cubic OPb3Si [Pm-3m], on the lattice of Ba3SiO / DFT (PBEsol) / calculated E_gap 0.0 eV
CuPt-ordered InAlP2 [R3m], at 2 GPa / WC / calculated E_gap 1.2 eV [measured: In0.5Al0.5P (zincblende random alloy, F-43m): smallest direct gap 2.6 eV (film, low-temperature optical absorption)]
alarsite (aluminum orthoarsenate), +3% biaxial strain in the (0001) plane, other dimensions held / HSE03 / calculated E_gap 5.3 eV
cubic ordered Sc0.25Al0.75N [Pm-3m], +3% uniaxial strain along [110], other dimensions held / GW (G₀W₀@PBE) / calculated E_gap 3.3 eV
monoclinic Al2GaSb5Sc2 [Cm] / B3LYP / calculated E_gap 1.8 eV
layered hexagonal scandium(III) nitride / DFT (PBE) / calculated E_gap 0.4 eV [measured: ScN (rock salt, Fm-3m): band gap 1.2 eV (ARPES)]
orthorhombic Al2TaTi [Pmmm], at 3 GPa / DFT (PBEsol) / calculated E_gap 0.0 eV
orthorhombic CGe3Si2Ta2 [Cmm2], at 4 GPa / r2SCAN meta-GGA / calculated E_gap 0.0 eV
monoclinic Ge3HfN8Si2 [Pm] / HSE06@PBE / calculated E_gap 3.6 eV
cubic strontium dihydride [Fm-3m] / HSE06@PBE / calculated E_gap 1.8 eV
rhombohedral GePb4SeTe4 [R3m] / PBE0 / calculated E_gap 1.3 eV
CuO2Sn, two-dimensional (2D) nanosheet, +2.4% uniaxial strain in its plane, at right angles to a shortest lattice vector / DFT (PBE) / calculated E_gap 0.0 eV
cubic Mo3Pd [Pm-3m] / SCAN / calculated E_gap 0.0 eV
Hg7SeSTe5 [Cm], +0.75% biaxial strain in the (001) plane / optB88-vdW / calculated E_gap 0.0 eV
orthorhombic chromic anhydride [Ama2], +1.5% uniaxial strain along [001] / HSE06 hybrid DFT (remark: doubtful: the step to a band edge, which was taken from another method's bands, may not hold here) / calculated E_gap 3.2 eV [measured: unstrained CrO3 (Ama2): optical gap 2.0 eV]
tetragonal ordered Hf0.5Zr0.5Se2 [I-4m2], at 1.5 GPa / DFT (PBEsol) / calculated E_gap 0.0 eV